Crystal & Space group & experimental value & Functional & Result \\
\hline
CuAl3 & P4/mmm & - & PBEsol & B$_{0}$ 99 GPa \\
hcp Mo & - & Mo (Im-3m): volume 15.57 Å³/atom (diffraction) & PBE & atomic volume 16.1 Å³/atom \\